At the r²SCAN level, Fe$_{15}$NiP$_{64}$ (space group No. 5) shows a bulk modulus of 143 GPa. According to r²SCAN, YAlTeO$_{6}$ (space group No. 163) has a bulk modulus of 166 GPa. According to r²SCAN, Al8BC5 (space group R-3m) has a bulk modulus of 160 GPa. At the r2SCAN+rVV10 level, NaCl-type barium telluride shows a bulk modulus of 32 GPa. When it is measured, the bulk modulus is 35.8 GPa. At the r2SCAN+rVV10 level, Hf3Si2 (space group P4/mbm) shows a bulk modulus of 152 GPa. According to r²SCAN, V$_{5}$CAs$_{3}$ (space group No. 193) has a bulk modulus of 155 GPa. At the GGA-PBEsol level, 312 MAX phase Ti$_{3}$GeC$_{2}$ shows a bulk modulus of 190 GPa. In experiments on Ti3GeC2 (P63/mmc), the bulk modulus is 186 GPa (300 K, ultrasonic pulse echo). According to r²SCAN, BiAlO3 (space group Pcca) has a bulk modulus of 99 GPa. According to r²SCAN, Y$_{31}$NbAg$_{32}$ (space group No. 229) has a bulk modulus of 73 GPa. At the r²SCAN level, Sc$_{8}$CoNi$_{2}$ (space group No. 12) shows a bulk modulus of 73 GPa. According to r²SCAN, CaB$_{2}$C$_{6}$ (space group No. 42) has a bulk modulus of 139 GPa. According to r²SCAN, BiTh2N2 (space group I4/mmm) has a bulk modulus of 74 GPa. At the r²SCAN level, SrAl2 (space group Imma) shows a bulk modulus of 47 GPa. According to r²SCAN, ScBC (space group No. 194) has a bulk modulus of 231 GPa. At the r2SCAN+rVV10 level, Sr$_{2}$CuIn$_{3}$ (space group No. 156) shows a bulk modulus of 40 GPa. According to r2SCAN+D4, 2H-tungsten diselenide (space group No. 194) has a bulk modulus of 49 GPa. As measured, it has a bulk modulus of 72 GPa. At the r2SCAN+rVV10 level, Mg$_{2}$HgSe$_{3}$ (space group No. 9) shows a bulk modulus of 51 GPa. At the r2SCAN+rVV10 level, Pd(AsF$_{6}$)$_{2}$ (space group No. 2) shows a bulk modulus of 28 GPa. At the r²SCAN level, Lu4Hf3O12 (space group R-3) shows a bulk modulus of 172 GPa. At the r2SCAN+U level, SrCu$_{2}$O$_{3}$ (space group No. 65) shows a bulk modulus of 108 GPa. According to r2SCAN+rVV10, Cd$_{3}$ZnTe$_{4}$ (space group No. 121) has a bulk modulus of 45 GPa. According to r²SCAN, Pd$_{8}$SbAs$_{2}$ (space group No. 12) has a bulk modulus of 148 GPa. At the r2SCAN+rVV10 level, ullmannite (nickel antimony sulfide) shows a bulk modulus of 107 GPa. According to r²SCAN, Mg$_{3}$V$_{2}$O$_{8}$ (magnesium orthovanadate) (space group No. 12) has a bulk modulus of 127 GPa. According to r2SCAN+U, Sr$_{2}$MoO$_{5}$ (space group No. 1) has a bulk modulus of 58 GPa. At the r²SCAN level, Hf$_{2}$Ti$_{3}$N$_{5}$ (space group No. 166) shows a bulk modulus of 274 GPa. At the r²SCAN level, NiCo2S4 (space group Fd-3m) shows a bulk modulus of 135 GPa. At the r²SCAN level, Sc$_{5}$MgAl$_{3}$ (space group No. 193) shows a bulk modulus of 71 GPa. At the r²SCAN level, Ca$_{2}$InN (space group No. 63) shows a bulk modulus of 48 GPa. At the r²SCAN level, PbSn(BO$_{3}$)$_{2}$ (space group No. 148) shows a bulk modulus of 122 GPa. At the r2SCAN+rVV10 level, Sm$_{2}$Cu$_{2}$Cd (space group No. 127) shows a bulk modulus of 73 GPa. According to r²SCAN, Sm2Mo3O12 (space group C2/c) has a bulk modulus of 76 GPa.